| compound | symmetry | case | functional | remark | result | lab value |
|---|---|---|---|---|---|---|
| C14 TiMn2 | - | - | r2SCAN | doubtful | density of states within about 0.4 eV of the Fermi level 0.758 states/eV per atom; spin polarisation near the Fermi level 33.29 %; largest spin moment on one atom 2.203 μB | - |
| Sr2CdAlBi4 | #119 | - | PBE | - | lattice constant a 4.799 Å; lattice constant c 21.85 Å; density 7.592 g/cm³; mean distance to the nearest neighbour 3.241 Å; shortest distance from Bi to its first shell of neighbours 3.038 Å; longest distance from Bi to its first shell of neighbours 3.518 Å | - |
| Li4Fe3O6 | #1 | - | PBE+U | - | lattice constant a 6.676 Å; lattice constant b 6.711 Å; lattice constant c 7.609 Å | - |
| wurtzite InSb | P63mc | - | revTPSS | - | volume 35.1 Å³/atom | InSb (F-43m): volume = 33.98 Å³/atom (diffraction) |
| Hf2Ti3O10 | #166 | at p = 10 GPa | PBE | - | volume 9.6 Å³/atom | - |
| alpha-Si3N4 | P31c | - | PBEsol | - | lattice constant a 7.774 Å; lattice constant c 5.635 Å; density 3.160 g/cm³; mean distance to the nearest neighbour 1.732 Å | a = 7.748, c = 5.618 Å (hexagonal, 298 K, hexagonal form with the longer c axis), density = 3.2 g/cm³ (α, ceramic, hot pressed) |
| Ca3HfCAs2 | #187 | - | PBE | doubtful | density of states within about 0.2 eV of the Fermi level 0.353 states/eV per atom | - |
| thorianite (thorium dioxide) | - | shear strain of +5.4% between the [001] and [110] directions | r2SCAN | without LO-TO splitting | top optical phonon 456 cm-1 | unstrained ThO2 (Fm-3m): highest zone-centre phonon = 465.7 cm⁻¹ (Raman) |
| InGa4Bi5 | #160 | - | PET-OMat-S (machine-learned potential) | - | bulk modulus 35 GPa | - |
| LiCuAl2 | Fm-3m | on the lattice of LiPdAl2 | LDA | without LO-TO splitting | top optical phonon 430 cm-1 | - |
| SrTiO3 | P63/mmc | - | LDA | - | calculated smallest direct gap 1.719 eV | SrTiO3 (cubic perovskite): smallest direct gap = 3.75 eV (Γ-Γ) |
| Pt3GeSe4 | - | isolated sheet | PBEsol | doubtful | electron affinity 5.35 eV | - |
| Re3B | #63 | - | SCAN | - | calculated band gap 0.00 eV | band gap = 0 eV (a metal, no gap) |
| Ga2PAs | #156 | ordering with P3m1 symmetry, 17% of pairs unlike | PBEsol | doubtful: it includes the strain energy of another functional's geometry | energy of formation -0.34 eV/atom | - |
| pentatungsten trisilicide (W5Si3) | #140 | uniaxial strain ∥ [001]: +2%, transverse dimensions constant | PET-OMAD-S (machine-learned potential) | - | energy relative to the unstrained cell 6.632 meV/atom; uniaxial stress, positive in tension 7.202 GPa | - |
| HfZrTi2Si8 | #38 | - | PET-OMat-S (machine-learned potential) | - | bulk modulus 126 GPa | - |
| Ge3C | #156 | +2.4% equibiaxial strain in (10-10) | WC | - | density of states within about 0.2 eV of the Fermi level 0.191 states/eV per atom | - |
| In2AsSb | #21 | - | r2SCAN | - | density of states within about 0.2 eV of the Fermi level 0.393 states/eV per atom; mean Fermi velocity 10.08 10⁵ m/s | - |
| SrRuO3 | C2/m | +1% biaxial strain in the (100) plane | MACE-MPA-0 (machine-learned potential) | - | volume 13.3 Å³/atom | unstrained SrRuO3 (Pnma): volume = 12.08 Å³/atom (diffraction) |
| PtAuNi2Si2 | #156 | ε_biax = -1.5% in the (0001) plane, all other strains zero | LDA | - | density of states within about 0.2 eV of the Fermi level 0.365 states/eV per atom; energy relative to the unstrained cell 8.892 meV/atom; mean in-plane stress, positive in tension -7.229 GPa | - |
| HgZnS2 | #156 | ordering with P3m1 symmetry, 38% of pairs unlike | PET-OMat-S (machine-learned potential) | - | energy relative to the P3m1 order with 25% unlike pairs -0.162 meV/atom | - |
| LiSbCl2I2 | P3m1 | at 3 GPa | RPBE+D3 | - | calculated smallest direct gap 1.769 eV | - |
| Cs3YBr6 | Fm-3m | - | MS2 | doubtful: it includes the strain energy of another functional's geometry | energy of formation -2.02 eV/atom | - |
| trigonal Te | P3121 | +1% biaxial strain in the (0001) plane | PET-OMat-S (machine-learned potential) | without LO-TO splitting | top optical phonon 128 cm-1 | unstrained Te (hexagonal (trigonal) tellurium, P3121): highest zone-centre phonon = 141.1 cm⁻¹ (Raman) |